Computed values

We ran HSE06@PBE on GeO2 (space group P63/mmc) and found that its theoretical Eg (direct) is 4.806 eV. When GeO2 (rutile, P42/mnm) is measured, the band gap is 4.6 eV (single crystal, spectroscopic ellipsometry). When Ta3VO10 (space group Pm) (under an applied pressure of 2.5 GPa) is calculated with HSE06 hybrid DFT, the theoretical Eg (direct) is 3.119 eV. When BaSiO3 (space group Amm2) is calculated with PBE0@PBE, the theoretical Eg (direct) is 6.011 eV. When cubic Rb3Bi (uniaxially strained by -0.75% along [111]) is calculated with HSEsol, the theoretical Eg (direct) is 0.613 eV. When corundum-type Ga2O3 (under an applied pressure of 6 GPa) is calculated with DFT (PBE), the theoretical Eg (direct) is 2.986 eV. Experimentally, Ga2O3 (corundum, R-3c) at ambient pressure has a smallest direct gap of 5.32 eV. When GeSi7 (space group P-43m) (+2% uniaxial strain along [111]) is calculated with GW (G₀W₀@PBE), the theoretical Eg (direct) is 0.791 eV. When ZrO2 (space group P42/nmc) (-1.5% biaxial strain in the (001) plane) is calculated with rev-vdW-DF2, the theoretical Eg (direct) is 4.210 eV. As measured, ZrO2 (tetragonal, P42/nmc) has a smallest direct gap of 5.87 eV (film, nanostructure, 5 nm layers in Al2O3 nanolaminate, Al2O3 absorption subtracted, optical transmission and reflection). When InScO3 (space group R-3c) is calculated with HSE06 hybrid DFT, the theoretical Eg (direct) is 3.528 eV. We ran DFT-LDA on ordered In0.25Ga0.375Al0.375N (space group Pm) (ε_biax = -1.5% in the (001) plane) and found that its theoretical Eg (direct) is 1.103 eV. When InGaAlN3 (space group P3m1) (+3.6% axial strain along [11-20] at fixed cross-section) is calculated with HSE06@PBE, the theoretical Eg (direct) is 1.740 eV. When 3R-MoS2 (space group R3m) (+1% biaxial strain in the (0001) plane) is calculated with HSE06@PBE, the theoretical Eg (direct) is 2.143 eV. We ran DFT (PBE) on Y2Si3O9 (space group P63/mcm) (in the La2Si3O9 lattice) and found that its theoretical Eg (direct) is 4.586 eV.